Task: estimate the DFT-LDA result for trigonal C4Si3Sn in P3m1.
Answer: mean atomic volume 11 Å^3/atom

Task: estimate the GGA-PBEsol result for tetragonal Co4FePt3 in I4/mmm (ε_biax = +1% in the (001) plane).
Answer: lattice constant a 5.302 angstrom, lattice parameter c 7.151 angstrom, density ρ 14.49 g/cc, average nearest-neighbor distance 2.590 angstrom, shortest Fe–X distance (X in the first shell) 2.590 angstrom and maximum first-shell bond length around iron 2.651 angstrom

Task: estimate the optB88-vdW result for cubic CRu3Zr in Pm-3m (sheared by +1.5% between the [001] and [110] axes).
Answer: calculated energy band gap 0.0 eV

Q: What does GGA-PBEsol give for a sheet of gallium monotelluride (+1% in-plane uniaxial strain perpendicular to the shortest lattice vector)?
A: The min. optical phonon freq. at Γ (imag. as negative) is 42.88 cm^-1.

When RbH2PO4 (I-42d) is measured, the formation enthalpy is -1562.9 kJ/mol (298 K).
Q: What does PBE+D3(BJ) give for tetragonal rubidium dihydrogen orthophosphate in I-42d (remark: doubtful: it includes the strain energy of another functional's geometry)?
A: The ΔHf is -1.9 eV atom⁻¹.

Task: estimate the PW91 result for a sheet of molybdenum(IV) telluride (both in-plane lattice constants changed by +1.5%).
Answer: energy relative to the unstrained structure 4.895 meV atom⁻¹ and mean in-plane stress (σxx + σyy)/2 (negative in compression) 1.454 N/m

Experiment gives TiO2 (I41/amd) a highest zone-centre phonon of 639 cm⁻¹ (anatase, powder, Raman).
Task: estimate the DFT-LDA result for anatase (titanium(IV) oxide) (remark: without LO-TO splitting).
Answer: ω_max(Γ) 641 cm^-1

Task: estimate the GGA-PBE result for BaPbOS in R3m (+2% uniaxial strain along [0001]).
Answer: mean transverse strain ε_trans -0.496 %

Task: estimate the r²SCAN result for tetragonal hafnium zirconate in I41/a (ε_biax = +3% in the (001) plane).
Answer: electron band mass 0.87 m₀

Q: What does MACE-MPA-0 (machine-learned potential) give for orthorhombic CoNiPt2 in Pmmm?
A: The G_VRH is 97.00 GPa, the VRH-averaged elastic modulus E is 255.2 GPa, the νH is 0.315, the longitudinal sound velocity vl (polycrystalline) is 4.801 km s⁻¹, the aggregate shear-wave velocity VS is 2.494 km s⁻¹ and the elastic Debye temperature θD is 348.8 K.

Experiment gives GaS (P63/mmc) a smallest direct gap of 3.05 eV (hexagonal).
Task: estimate the GW (G0W0 from PBE) result for hexagonal gallium monosulfide.
Answer: calculated Eg^dir 2.664 eV

Q: What does GGA-PBEsol give for Ti2CSn MAX phase in P63/mmc?
A: The mean density of states in a window of roughly ±0.2 eV centred on EF is 0.452 states/eV per atom.

Q: What does r²SCAN give for tetragonal AlCo2Ga in P4/mmm (ε_biax = -0.8% in the (100) plane)?
A: The mean density of states in a window of roughly ±0.2 eV centred on EF is 0.464 states/eV per atom and the mean Fermi speed is 2.524 10⁵ m/s.

Q: What does GGA-PBE give for monoclinic GeSSe in Cc (-3% [001] uniaxial strain)?
A: The energy relative to the unstrained structure is 3.098 meV atom⁻¹ and the uniaxial stress σ (positive in tension) is -1.092 GPa.

Task: estimate the r²SCAN result for rhombohedral Hg2SeTe in R-3m.
Answer: mean density of states in a window of roughly ±0.2 eV centred on EF 0.567 states/eV per atom and mean Fermi speed 5.914 10⁵ m/s

Q: What does GGA-PBE give for tetragonal Ba2O6TaZr in P4/mmm?
A: The elastic tensor component C33 is 307.2 GPa, the elastic tensor component C44 is 76.89 GPa, the νH is 0.265, the longitudinal sound velocity vl (polycrystalline) is 6.213 km s⁻¹, the aggregate shear-wave velocity VS is 3.512 km s⁻¹ and the elastic Debye temperature θD is 475.4 K.

Q: What does GGA-PBE give for trigonal AlAsGaSb in P3m1 (+2.4% [1-100] uniaxial strain)?
A: The mean transverse strain ε_trans is -0.527 %.

Q: What does GGA-PBE give for trigonal GeSi4Sn in P3m1?
A: The min. optical phonon freq. at Γ (imag. as negative) is 61.59 cm^-1.

In the lab, AuGeLu (P63mc) shows a volume of 19.68 Å³/atom (diffraction).
Q: What does r²SCAN give for hexagonal AuGeLu in P63mc?
A: The mean atomic volume is 20 Å^3/atom.

Task: estimate the GGA-PBE result for rhombohedral GaNi2PTi2 in R3m.
Answer: min. optical phonon freq. at Γ (imag. as negative) 138.5 cm^-1

Measurements on MgH2O2 (P-3m1) find a volume of 8.20 Å³/atom (diffraction).
Q: What does rev-vdW-DF2 give for brucite MgH2O2 in P-3m1?
A: The mean atomic volume is 8 Å^3/atom.

Task: estimate the r²SCAN result for trigonal InN3Sc2 in P-3m1 (-1% [0001] uniaxial strain).
Answer: min. optical phonon freq. at Γ (imag. as negative) 127.3 cm^-1, mean electronic dielectric constant ε∞ 8.359, direction-averaged n(0) 2.891 and signed birefringence (nε − nω) -0.068

Task: estimate the vdW-DF2 result for cubic CoS6Sr2W in Fm-3m.
Answer: maximum local spin moment 1.359 μB

Task: estimate the GGA-PBE result for D022 titanium trialuminide (-2.4% [110] uniaxial strain).
Answer: mean transverse strain ε_trans 0.264 %

Task: estimate the RPBE result for a sheet of boron nitride.
Answer: CBM depth below vacuum 1.3 eV

Q: What does GGA-PBE give for orthorhombic NbO4W in Cmmm (ε_biax = +3.6% in the (001) plane)?
A: The mean density of states in a window of roughly ±0.2 eV centred on EF is 0.495 states/eV per atom, the energy relative to the unstrained structure is 46.80 meV atom⁻¹ and the average in-plane normal stress (+ tensile, − compressive) is 17.15 GPa.

Q: What does GGA-PBE give for trigonal As2CaV2 in P-3m1 (ε_biax = +0.75% in the (0001) plane)?
A: The lattice strain perpendicular to the (0001) planes is -0.469 %.

Measurements on MnCO3 (R-3c) find a volume of 10.29 Å³/atom (295 K, diffraction).
Task: estimate the PBE+U result for rhodochrosite (manganous carbonate).
Answer: mean atomic volume 11 Å^3/atom

Q: What does PET-OMAD-S (machine-learned potential) give for trigonal CHfN2Zr2 in P3m1 (remark: without LO-TO splitting)?
A: The ω_max(Γ) is 601 cm^-1.

Q: What does GGA-PBE give for InGaAlN3 in Cm (remark: doubtful)?
A: The static dielectric constant ε0 is 11.

Task: estimate the CHGNet 0.3.0 (machine-learned potential) result for L10 NiFe in P4/mmm (+0.75% uniaxial strain along [001]).
Answer: energy relative to the unstrained structure 0.099 meV atom⁻¹ and uniaxial stress σ (positive in tension) 0.363 GPa

Q: What does GGA-PBEsol give for cubic CrF4In in P-43m (cell parameters taken from InTiF4) (remark: doubtful)?
A: The maximum local spin moment is 2.271 μB.